Calculated properties

DFT-PBEsol predicts that Nb5Se4 (I4/m, no. 87) (-1.5% strain applied along the [100] axis) has a volume of 18.3 Å³ per atom.
r2SCAN+D3(BJ) gives C6H2Br2N2O (P212121) (at 3 GPa) a volume of 12.0 Å³ per atom. Measurements on C6H2Br2N2O (P212121) at ambient pressure find a volume of 13.87 Å³/atom (200 K, diffraction).
DFT-r2SCAN gives monoclinic Pt3Si (-1% (100) biaxial strain) a volume of 14.8 Å³ per atom.
DFT-r2SCAN gives As2In5P2Sb (R3m, no. 160) a volume of 28.6 Å³ per atom.
rev-vdW-DF2 predicts that S3Se3SnTi2 (P3m1, no. 156) (-1% strain applied along the [1-100] axis) has a volume of 21.6 Å³ per atom.
EAM (force field) predicts that FePt2Ni (P2/m) has a volume of 12.6 Å³ per atom.
HISS gives CMn6N2 (P-31m, no. 162) (under an applied pressure of 10 GPa) (remark: doubtful) a volume of 12.4 Å³ per atom.
SevenNet-0 (machine-learned potential) gives O7Sb2Sn2 (C2/m, no. 12) a volume of 13.7 Å³ per atom.
r2SCAN+rVV10 gives C8H4Cr2O8P2 (Cmce, no. 64) a volume of 13.6 Å³ per atom. In the lab, it shows a volume of 14.39 Å³/atom (123 K, diffraction).
CHGNet 0.3.0 (machine-learned potential) predicts that Ag6GaZn (P-6m2, no. 187) (under an applied pressure of 3 GPa) has a volume of 16.9 Å³ per atom.
DFT-r2SCAN gives SrBaAs (I4/mmm) a volume of 34.7 Å³ per atom.
MACE-MPA-0 (machine-learned potential) gives Ca3IrO6 (Fm-3m, no. 225) a volume of 13.9 Å³ per atom.
PET-OMAD-S (machine-learned potential) predicts that Ga2Zr3 (P4/mbm, no. 127) has a volume of 19.4 Å³ per atom. When it is measured, the volume is 19.94 Å³/atom (diffraction).
r2SCAN+D3(BJ) predicts that BrF3Ta (C2/m, no. 12) has a volume of 19.6 Å³ per atom.
DFT-PBEsol gives Ag2HfO6W (Fm-3m, no. 225) a volume of 12.4 Å³ per atom.
OFR2 predicts that GaPt6Sn (Fm-3m, no. 225) has a volume of 15.5 Å³ per atom.